Computed values

Task: estimate the r²SCAN result for the (310) Sr3In4Ga2As6 surface in C2/c.
Answer: surface formation energy 0.65 J m⁻²

Task: estimate the Boltzmann equation in PET-MAD, on a structure that the potential relaxed and DFT didn't result for CsCuO in I41/acd (temperature: 300).
Answer: κ_C/(κ_P + κ_C) at 300 K (phonon BTE, ML potential) 35.85 %, MLIP-BTE ratio of four-phonon to total scattering for heat-conducting modes at T = 300 K 18.7 %, phonon MFP at 50% of cumulative κ_L at 300 K from the Boltzmann transport equation with an MLIP 10.9 nm, BTE-calculated a-axis lattice thermal conductivity κ_L at T = 300 K using a machine learning potential (MLP) 0.54 W/(m·K), b-axis lattice thermal conductivity at 300 K (machine-learned interatomic potential, phonon BTE) 0.54 W/(m·K) and lattice contribution to the c-axis thermal conductivity at 300 K from Boltzmann transport theory with a machine learning potential (MLP) 0.75 W/(m·K)

Q: What does r²SCAN give for Sr2LaGeN in Pnma?
A: The mean atomic volume is 26.3 Å3/atom.

Q: What does HSEsol give for Li2CaSnGeTe4 in Cm?
A: The calculated energy gap is 1.18 eV.

Q: What does r²SCAN+rVV10 give for Pb4MgSeS4 in I4/m (remark: without LO-TO splitting)?
A: The top zone-centre optical mode is 232 cm⁻¹.

Q: What does r²SCAN+rVV10 give for Cu3Se4 in Amm2?
A: The ratio of the two largest principal plasma energies (smaller/larger) is 0.45, the fraction of incident solar radiation absorbed by a flat surface is 62 %, the luminous transmittance in daylight (10 nm film) is 40 %, the negative of the ratio of the real to the imaginary part of the permittivity at 633 nm is 0.00, the R at 633 nm is 37 % and the reflectance difference between polarizations at 633 nm is 31 points.

Task: estimate the HSE result for α-Ga4GeO8 (temperature: 300).
Answer: largest principal value of the lattice thermal conductivity tensor at 300 K (HSE06, phonon BTE) 22.15 W/(m·K), average lattice thermal conductivity without isotope scattering at 300 K from the Boltzmann transport equation using HSE06 15.09 W/(m·K), four-phonon scattering fraction for heat-carrying phonons at 300 K (BTE, HSE06) 4.5 %, thermal-conductivity-weighted median phonon mean free path at 300 K from HSE06 BTE calculations 56.8 nm, lattice contribution to the a-axis thermal conductivity at 300 K (HSE06 + BTE) 9.33 W/(m·K) and lattice thermal conductivity κ_b at 300 K from HSE06 BTE calculations 22.15 W/(m·K)

Task: estimate the r²SCANh result for Cu2SiSe3 in Cc.
Answer: enthalpy of formation -0.41 eV/atom

Q: What does r²SCAN give for the (110) GaIrTeO6 surface in P42nm?
A: The surface formation energy is 0.99 J m⁻².

Task: estimate the r²SCAN result for the (110) Hg3BeS4 surface in I-42m.
Answer: surface formation energy 0.33 J m⁻²

Q: What does r²SCAN with the gap of VASP's r²SCAN, with independent particles give for ordered LuInTe1.5Se0.5 in R-3m (gap: own, wavelength: 365, period: 100, width: 30, height: 150)?
A: The thin-film refractive index (n) at λ = 365 nm is 4.19 and the 365 nm k value of the film is 2.44.

Q: What does r²SCAN give for Fe2SiS4 in P-42m?
A: The mean atomic volume is 20.0 Å3/atom.
Measurements on Fe2SiS4 (Pnma) find a volume of 18.54 Å³/atom (diffraction).

Q: What does BSE on r²SCAN give for KBOF3 in P-1?
A: The linear dichroism in O K-edge XAS is 17.40 Mb and the BSE core-exciton binding energy of the first O K-edge peak is 7.8 eV.

Q: What does r²SCAN give for the (102) KBe4As3 surface in P4/mmm?
A: The surface formation energy is 0.42 J m⁻².

Q: What does r²SCAN give for Li6Pd5As in P2/m?
A: The resistivity ρ at 300 K is 11.1 uOhm cm.

Q: What does r²SCAN give for Y5In2O2 in Imma?
A: The incompressibility is 74 GPa.

Q: What does r²SCAN+rVV10 give for Zn3InPSe3 in R3m?
A: The theoretical density is 5.16 g/cm^3, the formation energy with respect to competing phases is 17 meV atom⁻¹ and the cohesive energy of the solid is 3.11 eV/atom.

Q: What does GGA-PBEsol give for Ac2Ag3Al5 in P4mm?
A: The shear modulus G is 38 GPa and the Young's modulus is 98 GPa.

Q: What does r²SCANh give for In3Sn3ReSi2O9 in R3m?
A: The enthalpy of formation is -1.76 eV/atom.

Q: What does r²SCAN give for Sr2Bi2O5 in Pnma (temperature: 300)?
A: The c-axis phonon thermal conductivity κ_ph at T = 300 K (Boltzmann transport equation, r²SCAN meta-GGA) is 3.25 W/(m·K).

Q: What does HSE give for CaTa2O4 in Pnnm?
A: The enthalpy of formation is -2.70 eV/atom.

Task: estimate the r²SCAN+U result for β-Cu3V2O8.
Answer: frequency of the lowest-lying optical mode 95 cm⁻¹

Task: estimate the r²SCAN, at 300 K with vibrations result for ScHfCo4 in F-43m.
Answer: phonon-corrected volume V at 300 K from the r2SCAN meta-GGA 13.74 Å3/atom

Q: What does r²SCAN give for CuBe3AlO5 in P3m1?
A: The incompressibility is 209 GPa.